Simulation summary

r²SCAN+rVV10 gives monoclinic Sr(OH)2·H2O [Pm, No. 6] an energy of formation of -1.6 eV/atom. In the lab, Sr(OH)2(H2O) (Pmc21) shows a formation enthalpy of -302.3 kcal/mol, or -1.639 eV/atom (298 K).

r²SCAN+D4 gives monoclinic YBr3 [C2/m, No. 12] an energy of formation of -2.1 eV/atom. In the lab, YBr3 (R-3) shows a formation enthalpy of -845.6 kJ/mol (298 K, solution calorimetry in 4 N HX).

GGA-PBEsol predicts that orthorhombic Nb2N3 [Pnma, No. 62] has an energy of formation of -1.1 eV/atom.

r2SCAN meta-GGA predicts that rhombohedral ScPt2In [R-3m, No. 166] has an energy of formation of -1.0 eV/atom.

r2SCAN meta-GGA predicts that hexagonal LuIrBe [P-6m2, No. 187] has an energy of formation of -0.7 eV/atom.

r²SCAN+rVV10 predicts that rhombohedral Ba2Sr2As2Te [R-3m, No. 166] has an energy of formation of -1.6 eV/atom.

r2SCAN meta-GGA gives monoclinic ordered AgFeTe0.5Se1.5 [C2, No. 5] an energy of formation of -0.3 eV/atom.

r2SCAN meta-GGA gives ZrRuP [Pnma] an energy of formation of -1.2 eV/atom.

r²SCAN+rVV10 predicts that NaCu3Te2 [R-3m] has an energy of formation of -0.3 eV/atom.

r2SCAN meta-GGA predicts that tetragonal LaPt2Si2 [P4/nmm, No. 129] has an energy of formation of -1.1 eV/atom.

r2SCAN meta-GGA gives orthorhombic ordered Cs0.5Na0.5F [Pna21, No. 33] an energy of formation of -2.8 eV/atom.

r2SCAN meta-GGA gives NiPd3Be [P4mm] an energy of formation of -0.3 eV/atom.